Calculated properties

Formula, Symmetry, System, Theory, Remark, Result, experiment
ordered In₀.₈₇₅Al₀.₁₂₅Sb, F4̄3m, -, PET-MAD-S 1.6+D3(BJ) (machine-learned potential), -, directionally averaged lattice thermal conductivity κ_L at 300 K 10.36 W m⁻¹ K⁻¹; average lattice thermal conductivity of the isotopically pure crystal at 300 K 10.41 W m⁻¹ K⁻¹, -
ferroelectric lithium metaniobate, R3c, -1.2% uniaxial strain along [0001], PET-OMat-S (machine-learned potential), -, directionally averaged lattice thermal conductivity κ_L at 300 K 3.531 W m⁻¹ K⁻¹; lattice contribution to the thermal conductivity normal to the c axis at 300 K 3.262 W m⁻¹ K⁻¹; lattice thermal conductivity κ_L along c at 300 K 4.070 W m⁻¹ K⁻¹; average lattice thermal conductivity of the isotopically pure crystal at 300 K 3.535 W m⁻¹ K⁻¹, "unstrained LiNbO3 (R3c): thermal conductivity 0.042 W/(cm K) (300 K), thermal conductivity 4.5 W/(m K) (single crystal, in the basal plane, 300 K), thermal conductivity 4.4 W/(m K) (single crystal, along c, 300 K)"
BaCu₂O₂ (barium copper oxide), I4₁/amd, at 3 GPa, DFT-r2SCAN, -, directionally averaged lattice thermal conductivity κ_L at 300 K 3.574 W m⁻¹ K⁻¹; lattice contribution to the thermal conductivity normal to the c axis at 300 K 3.877 W m⁻¹ K⁻¹; lattice thermal conductivity κ_L along c at 300 K 2.967 W m⁻¹ K⁻¹; average lattice thermal conductivity of the isotopically pure crystal at 300 K 3.595 W m⁻¹ K⁻¹, -
MgZnSe2, P-4m2, -, PET-OMat-S (machine-learned potential), -, directionally averaged lattice thermal conductivity κ_L at 300 K 12.99 W m⁻¹ K⁻¹; lattice contribution to the thermal conductivity normal to the c axis at 300 K 13.49 W m⁻¹ K⁻¹; lattice thermal conductivity κ_L along c at 300 K 12.00 W m⁻¹ K⁻¹; average lattice thermal conductivity of the isotopically pure crystal at 300 K 13.76 W m⁻¹ K⁻¹, -
potassium chloropalladite, P4/mmm, -, DFT-PBEsol, doubtful, directionally averaged lattice thermal conductivity κ_L at 300 K 0.667 W m⁻¹ K⁻¹; lattice contribution to the thermal conductivity normal to the c axis at 300 K 0.689 W m⁻¹ K⁻¹; average lattice thermal conductivity of the isotopically pure crystal at 300 K 0.672 W m⁻¹ K⁻¹, -
magnesium boronitride, P4/mmm, -2.4% uniaxial strain along [110], PET-OMat-S (machine-learned potential), -, directionally averaged lattice thermal conductivity κ_L at 300 K 12.90 W m⁻¹ K⁻¹; lattice contribution to the thermal conductivity normal to the c axis at 300 K 14.72 W m⁻¹ K⁻¹; lattice thermal conductivity κ_L along c at 300 K 9.278 W m⁻¹ K⁻¹; average lattice thermal conductivity of the isotopically pure crystal at 300 K 13.25 W m⁻¹ K⁻¹, -
GaAl₂As₃ (gallium aluminum arsenide), I4̄m2, at 1 GPa, PET-MAD-S 1.6+D3(BJ) (machine-learned potential), -, directionally averaged lattice thermal conductivity κ_L at 300 K 44.16 W m⁻¹ K⁻¹; lattice contribution to the thermal conductivity normal to the c axis at 300 K 47.62 W m⁻¹ K⁻¹; average lattice thermal conductivity of the isotopically pure crystal at 300 K 44.65 W m⁻¹ K⁻¹, -
CdZn2S3, P3m1, +1.6% biaxial strain in the (11-20) plane, PET-OMAD-S (machine-learned potential), -, directionally averaged lattice thermal conductivity κ_L at 300 K 11.06 W m⁻¹ K⁻¹; lattice contribution to the thermal conductivity normal to the c axis at 300 K 11.83 W m⁻¹ K⁻¹; lattice thermal conductivity κ_L along c at 300 K 9.505 W m⁻¹ K⁻¹; average lattice thermal conductivity of the isotopically pure crystal at 300 K 11.61 W m⁻¹ K⁻¹, -
gallium(III) phosphate, I4̄, -, PET-OMat-S (machine-learned potential), -, directionally averaged lattice thermal conductivity κ_L at 300 K 9.025 W m⁻¹ K⁻¹; lattice contribution to the thermal conductivity normal to the c axis at 300 K 9.687 W m⁻¹ K⁻¹; lattice thermal conductivity κ_L along c at 300 K 7.702 W m⁻¹ K⁻¹; average lattice thermal conductivity of the isotopically pure crystal at 300 K 9.055 W m⁻¹ K⁻¹, -
MgZn₂S₃ (magnesium zinc sulfide), I4̄m2, at 3 GPa, PET-OMat-S (machine-learned potential), -, directionally averaged lattice thermal conductivity κ_L at 300 K 15.94 W m⁻¹ K⁻¹; lattice contribution to the thermal conductivity normal to the c axis at 300 K 17.72 W m⁻¹ K⁻¹; average lattice thermal conductivity of the isotopically pure crystal at 300 K 16.59 W m⁻¹ K⁻¹, -
Mg3ZnO4, P-43m, at 8 GPa, PET-OMAD-S (machine-learned potential), -, directionally averaged lattice thermal conductivity κ_L at 300 K 36.91 W m⁻¹ K⁻¹; average lattice thermal conductivity of the isotopically pure crystal at 300 K 39.78 W m⁻¹ K⁻¹, -
Nowotny–Juza lithium zinc arsenide, -, -, PET-MAD-S 1.6 (machine-learned potential), -, directionally averaged lattice thermal conductivity κ_L at 300 K 6.416 W m⁻¹ K⁻¹; average lattice thermal conductivity of the isotopically pure crystal at 300 K 6.611 W m⁻¹ K⁻¹, -
1T-hafnium(IV) selenide, -, -, PET-OMAD-S+D3(BJ) (machine-learned potential), -, directionally averaged lattice thermal conductivity κ_L at 300 K 6.282 W m⁻¹ K⁻¹; lattice contribution to the thermal conductivity normal to the c axis at 300 K 8.154 W m⁻¹ K⁻¹; lattice thermal conductivity κ_L along c at 300 K 2.541 W m⁻¹ K⁻¹; average lattice thermal conductivity of the isotopically pure crystal at 300 K 6.370 W m⁻¹ K⁻¹, -
Cd2SnO4, Pbam, -, PET-OMAD-S (machine-learned potential), -, directionally averaged lattice thermal conductivity κ_L at 300 K 5.700 W m⁻¹ K⁻¹; average lattice thermal conductivity of the isotopically pure crystal at 300 K 5.756 W m⁻¹ K⁻¹, -
chalcopyrite lithium indium ditelluride, I4̄2d, -, PET-OMAD-S (machine-learned potential), -, directionally averaged lattice thermal conductivity κ_L at 300 K 3.290 W m⁻¹ K⁻¹; lattice contribution to the thermal conductivity normal to the c axis at 300 K 3.042 W m⁻¹ K⁻¹; lattice thermal conductivity κ_L along c at 300 K 3.786 W m⁻¹ K⁻¹; average lattice thermal conductivity of the isotopically pure crystal at 300 K 3.328 W m⁻¹ K⁻¹, -
Ca3HgF8, Pm-3m, -, DFT-r2SCAN, doubtful: two programs disagree under PBEsol, directionally averaged lattice thermal conductivity κ_L at 300 K 4.233 W m⁻¹ K⁻¹; average lattice thermal conductivity of the isotopically pure crystal at 300 K 4.245 W m⁻¹ K⁻¹, -
Ga₄B₃Sb₇, R3m, -, DFT-r2SCAN, "doubtful; metallic, and in good metals electrons carry most of the heat; the lattice part leaves out scattering by electrons, so may be too high", directionally averaged lattice thermal conductivity κ_L at 300 K 24.98 W m⁻¹ K⁻¹; lattice contribution to the thermal conductivity normal to the c axis at 300 K 27.85 W m⁻¹ K⁻¹; average lattice thermal conductivity of the isotopically pure crystal at 300 K 25.95 W m⁻¹ K⁻¹, -
ordered Mg₀.₅Zn₀.₅O, R3m, at 2.5 GPa, PET-MAD-S 1.6+D3(BJ) (machine-learned potential), -, directionally averaged lattice thermal conductivity κ_L at 300 K 47.60 W m⁻¹ K⁻¹; lattice contribution to the thermal conductivity normal to the c axis at 300 K 53.84 W m⁻¹ K⁻¹; lattice thermal conductivity κ_L along c at 300 K 35.12 W m⁻¹ K⁻¹; average lattice thermal conductivity of the isotopically pure crystal at 300 K 52.29 W m⁻¹ K⁻¹, -
AgMg₂AlS₄ (silver magnesium aluminum sulfide), I4̄2m, -, DFT-r2SCAN, doubtful, directionally averaged lattice thermal conductivity κ_L at 300 K 3.863 W m⁻¹ K⁻¹; lattice contribution to the thermal conductivity normal to the c axis at 300 K 3.781 W m⁻¹ K⁻¹; average lattice thermal conductivity of the isotopically pure crystal at 300 K 3.904 W m⁻¹ K⁻¹, -
defect chalcopyrite cadmium indium telluride, -, -, PET-OMat-S (machine-learned potential), -, directionally averaged lattice thermal conductivity κ_L at 300 K 2.266 W m⁻¹ K⁻¹; lattice contribution to the thermal conductivity normal to the c axis at 300 K 2.133 W m⁻¹ K⁻¹; lattice thermal conductivity κ_L along c at 300 K 2.533 W m⁻¹ K⁻¹; average lattice thermal conductivity of the isotopically pure crystal at 300 K 2.288 W m⁻¹ K⁻¹, thermal conductivity 1.2 W/(m K) (300 K)
molybdenum dinitride, P6₃/mmc, at 20 GPa, PET-OMat-S+D3(BJ) (machine-learned potential), -, directionally averaged lattice thermal conductivity κ_L at 300 K 186.2 W m⁻¹ K⁻¹; lattice contribution to the thermal conductivity normal to the c axis at 300 K 184.2 W m⁻¹ K⁻¹; lattice thermal conductivity κ_L along c at 300 K 190.1 W m⁻¹ K⁻¹; average lattice thermal conductivity of the isotopically pure crystal at 300 K 316.5 W m⁻¹ K⁻¹, -
CdI2-type silicon(IV) sulfide, P3̄m1, -, PET-OMAD-S+D3(BJ) (machine-learned potential), -, directionally averaged lattice thermal conductivity κ_L at 300 K 31.52 W m⁻¹ K⁻¹; lattice contribution to the thermal conductivity normal to the c axis at 300 K 45.12 W m⁻¹ K⁻¹; lattice thermal conductivity κ_L along c at 300 K 4.321 W m⁻¹ K⁻¹; average lattice thermal conductivity of the isotopically pure crystal at 300 K 32.11 W m⁻¹ K⁻¹, -
ordered Mg₀.₂₅Zn₀.₇₅O, Amm2, -, PET-OMat-S (machine-learned potential), -, directionally averaged lattice thermal conductivity κ_L at 300 K 19.63 W m⁻¹ K⁻¹; average lattice thermal conductivity of the isotopically pure crystal at 300 K 20.61 W m⁻¹ K⁻¹, -
cubic aluminium nitride, F4̄3m, +3% biaxial strain in the (001) plane, PET-OMat-S (machine-learned potential), -, directionally averaged lattice thermal conductivity κ_L at 300 K 207.1 W m⁻¹ K⁻¹; lattice contribution to the thermal conductivity normal to the c axis at 300 K 211.7 W m⁻¹ K⁻¹; lattice thermal conductivity κ_L along c at 300 K 197.9 W m⁻¹ K⁻¹; average lattice thermal conductivity of the isotopically pure crystal at 300 K 207.3 W m⁻¹ K⁻¹, "unstrained AlN (P63mc): thermal conductivity 170 W/(m K) (packaging material), thermal conductivity 316 W/(m K) (single crystal, 295 K); unstrained AlN (hexagonal, P63mc): thermal conductivity 285 W/(m K)"
Ca3NSb, Pm-3m, -, PET-OMAD-S+D3(BJ) (machine-learned potential), -, directionally averaged lattice thermal conductivity κ_L at 300 K 7.135 W m⁻¹ K⁻¹; average lattice thermal conductivity of the isotopically pure crystal at 300 K 7.278 W m⁻¹ K⁻¹, -
hexagonal LiO, P63/mmc, +0.8% biaxial strain in the (0001) plane, DFT-r2SCAN, doubtful, directionally averaged lattice thermal conductivity κ_L at 300 K 6.615 W m⁻¹ K⁻¹; lattice thermal conductivity κ_L along c at 300 K 5.313 W m⁻¹ K⁻¹; average lattice thermal conductivity of the isotopically pure crystal at 300 K 6.688 W m⁻¹ K⁻¹, -
ordered Mg₀.₅Hg₀.₂₅Zn₀.₂₅Se, P4̄m2, -, DFT-PBEsol, doubtful: two programs disagree under PBEsol, directionally averaged lattice thermal conductivity κ_L at 300 K 2.037 W m⁻¹ K⁻¹; lattice contribution to the thermal conductivity normal to the c axis at 300 K 2.640 W m⁻¹ K⁻¹; average lattice thermal conductivity of the isotopically pure crystal at 300 K 2.092 W m⁻¹ K⁻¹, -
ordered LiMg₀.₅Zn₀.₅As, P4̄m2, 2 + 2 superlattice, DFT-r2SCAN, -, directionally averaged lattice thermal conductivity κ_L at 300 K 5.091 W m⁻¹ K⁻¹; lattice contribution to the thermal conductivity normal to the c axis at 300 K 5.726 W m⁻¹ K⁻¹; lattice thermal conductivity κ_L along c at 300 K 3.821 W m⁻¹ K⁻¹; average lattice thermal conductivity of the isotopically pure crystal at 300 K 5.241 W m⁻¹ K⁻¹, -
BaAl₂Se₄ (barium aluminum selenide), Cccm, -, PET-MAD-S 1.6+D3(BJ) (machine-learned potential), -, directionally averaged lattice thermal conductivity κ_L at 300 K 2.531 W m⁻¹ K⁻¹; average lattice thermal conductivity of the isotopically pure crystal at 300 K 2.586 W m⁻¹ K⁻¹, -
In2SbAs, P-4m2, -, PET-MAD-S 1.6+D3(BJ) (machine-learned potential), -, directionally averaged lattice thermal conductivity κ_L at 300 K 12.61 W m⁻¹ K⁻¹; lattice contribution to the thermal conductivity normal to the c axis at 300 K 12.83 W m⁻¹ K⁻¹; lattice thermal conductivity κ_L along c at 300 K 12.16 W m⁻¹ K⁻¹; average lattice thermal conductivity of the isotopically pure crystal at 300 K 12.65 W m⁻¹ K⁻¹, -
MgGeN2, R-3m, +3% biaxial strain in the (10-10) plane, PET-OMAD-S (machine-learned potential), -, directionally averaged lattice thermal conductivity κ_L at 300 K 12.17 W m⁻¹ K⁻¹; lattice contribution to the thermal conductivity normal to the c axis at 300 K 13.68 W m⁻¹ K⁻¹; lattice thermal conductivity κ_L along c at 300 K 9.162 W m⁻¹ K⁻¹; average lattice thermal conductivity of the isotopically pure crystal at 300 K 12.60 W m⁻¹ K⁻¹, -
lanthanum sulfofluoride, P6₃/mmc, -, PET-MAD-S 1.6 (machine-learned potential), -, directionally averaged lattice thermal conductivity κ_L at 300 K 3.492 W m⁻¹ K⁻¹; lattice contribution to the thermal conductivity normal to the c axis at 300 K 3.853 W m⁻¹ K⁻¹; lattice thermal conductivity κ_L along c at 300 K 2.770 W m⁻¹ K⁻¹; average lattice thermal conductivity of the isotopically pure crystal at 300 K 3.495 W m⁻¹ K⁻¹, -